## hexagonal AlBCr₂ [P6₃/mmc, hexagonal], ε_[112̄0] = -1.6%, uniaxial
DFT-LDA results
V/N: 10.7 Å^3/atom

## hexagonal In₃Ti₄ [P6/mmm, hexagonal]
DFT (PBEsol) results
V/N: 18.5 Å^3/atom

## orthorhombic AlAsInP [Pmm2, orthorhombic], (001) plane strained biaxially by +3%
rSCAN results
V/N: 24.8 Å^3/atom

## cubic AlAuIrZr [F4̄3m, cubic]
HSE12s results
V/N: 16.8 Å^3/atom

## BC8 silicon, (111) plane strained biaxially by +0.5%
DFT-LDA results
V/N: 17.9 Å^3/atom
experiment: unstrained Si (Ia-3): volume = 18.26 Å³/atom (diffraction)

## In2AlN3 [P-3m1]
PET-OMat-S (machine-learned potential) results
V/N: 11.5 Å^3/atom

## monoclinic Au₄Ca₃P₄Sr [C2/m, monoclinic]
PET-OMat-S (machine-learned potential) results
V/N: 21.8 Å^3/atom

## tetragonal BrF₄NO [I4cm, tetragonal], under 3 GPa
r2SCAN+D3(BJ) results
V/N: 13.2 Å^3/atom

## cubic Hf₃NV [Pm3̄m, cubic]
rSCAN results
V/N: 16.8 Å^3/atom

## cubic ordered In₀.₇₅Ga₀.₂₅Bi [P4̄3m, cubic]
DFT (PBEsol) results
V/N: 36.4 Å^3/atom

## trigonal AlCo₂Ge₂ [P3̄m1, trigonal], (0001) plane strained biaxially by +1%
PET-OMat-S (machine-learned potential) results
V/N: 13.9 Å^3/atom

## rhombohedral B₂CaO₆Zr [R3̄c, rhombohedral]
MACE-MPA-0 (machine-learned potential) results
V/N: 11.9 Å^3/atom

## tetragonal AlSc₂Zn [P4/mmm, tetragonal]
PET-OMAD-S (machine-learned potential) results
V/N: 18.4 Å^3/atom

## rhombohedral NaRhTe₂ [R3m, rhombohedral]
hybrid DFT (HSE06) results
V/N: 25.5 Å^3/atom

## tetragonal P₂Si₂TaV [P4mm, tetragonal]
AM05 results
V/N: 13.8 Å^3/atom

## LuH2Cl [R-3m]
rVV10 results
V/N: 13.6 Å^3/atom

## Cu2Al2SeSTe2 [C2], +3% uniaxial strain along [010]
DFT (PBEsol) results
V/N: 23.2 Å^3/atom

## HfSiO4 [I41/amd], +1% uniaxial strain along [001]
SCAN+rVV10 results
V/N: 10.6 Å^3/atom
experiment: unstrained HfSiO4 (I41/amd): volume = 10.73 Å³/atom (diffraction)

## CaSb2S3O [Cm]
hybrid DFT (HSE06) results
V/N: 25.4 Å^3/atom

## trigonal AuCu₂In₂ [P3m1, trigonal]
WC results
V/N: 17.5 Å^3/atom

## tetragonal MgNScZr₂ [P4/mmm, tetragonal], (001) plane strained biaxially by +0.8%
PET-OMat-S (machine-learned potential) results
V/N: 18.6 Å^3/atom

## monoclinic BiO₈SbV₂ [P2, monoclinic], (100) plane strained biaxially by +3%
DFT-LDA results
V/N: 14.7 Å^3/atom

## hexagonal CrNi₅ [P6̄2m, hexagonal]
MEAM (force field) results
V/N: 11.1 Å^3/atom

## TiW6 [R-3m]
DFT (PBEsol) results
V/N: 15.6 Å^3/atom

## trigonal BaBiO₆Pd [P312, trigonal]
r2SCAN+rVV10 results
V/N: 16.1 Å^3/atom

## Cs4BeP2 [R-3m]
hybrid DFT (HSE06) results
V/N: 40.9 Å^3/atom

## orthorhombic Ag₂AlNa₂ [Immm, orthorhombic]
DFT (PBEsol) results
V/N: 22.6 Å^3/atom

## orthorhombic ordered Mg₀.₅Hg₀.₅S [Pmn2₁, orthorhombic]
DFT (r2SCAN) results
V/N: 24.2 Å^3/atom

## tetragonal GaZn₃ [I4/mmm, tetragonal]
MS2 results
V/N: 14.8 Å^3/atom

## SrSi2-type barium disilicide
MACE-MPA-0 (machine-learned potential) results
V/N: 25.3 Å^3/atom
experiment: BaSi2 (P-3m1): volume = 25.20 Å³/atom (diffraction)

## rhombohedral HfMg₂O₆Ti [R3, rhombohedral], ε_[0001] = -0.75%, uniaxial
SevenNet-0 (machine-learned potential) results
V/N: 11.0 Å^3/atom

## tetragonal AgCa₃In₂ [P4/mmm, tetragonal]
hybrid DFT (HSE06) results
V/N: 27.9 Å^3/atom